1. Al5BN4P2 [P3m1, #156]: PBE+D3 D(E) averaged from about 0.4 eV below to about 0.4 eV above EF 0.121 states/eV per atom
2. MoNbO4 [P-421m, #113]: CHGNet 0.3.0 (machine-learned potential) (remark: doubtful: it relaxed to a cell whose proportions differ from the given one's by over 8%) single-crystal elastic constant C44 39.08 GPa, largest normal-mode wavenumber at the simulation cell's Brillouin-zone center 688.5 cm^-1, ν_VRH 0.385
3. AuGaPAs [R3m, #160]: PBE average volume per atom 23 Å³/atom
4. Ge2SnSiO8 [Immm, #71]: r²SCAN (remark: doubtful: it includes the strain energy of another functional's geometry) energy of mixing ΔE_mix (reference states: GeSiO4 and GeSnO4, both in space group Cmmm) 38.75 meV/atom
5. W3S4Se2 [Cm, #8], 2D sheet, 2 monolayers: optB88-vdW energy of cleavage 0.5 J m⁻²
6. InGaAsBi [R3m]: PBE0 calculated band-gap energy 0.0 eV
7. ordered ZnS0.6Te0.4 [C2, #5], V_Zn^0 defect (site 3 of 3), relative to the pure elements, supercell of 40 atoms: PET-OMAD-S+D3(BJ) (machine-learned potential) energy of formation 2.3 eV
8. GaAlAsBi [R3m], (11-20) surface, 8.6 Å film: PBE electron affinity χ 3.9 eV
9. Al3In2GaTe2Se4, sheet: PBEsol (remark: doubtful) electron affinity χ 4.0 eV
10. Ca2ZnN2 [I4/mmm]: HSE06 calculated minimum direct band gap 1.991 eV; vs lab value: smallest direct gap 1.9 eV (crystalline Ca2ZnN2, powder)
11. Ca2SbCl [P3m1]: PET-MAD-S 1.6 (machine-learned potential) wavenumber of the lowest-lying optical phonon at the Brillouin zone centre (negative if imaginary) 70.13 cm^-1
12. HfZrNbN3 [Fmm2]: rSCAN D(E) averaged from about 0.4 eV below to about 0.4 eV above EF 0.368 states/eV per atom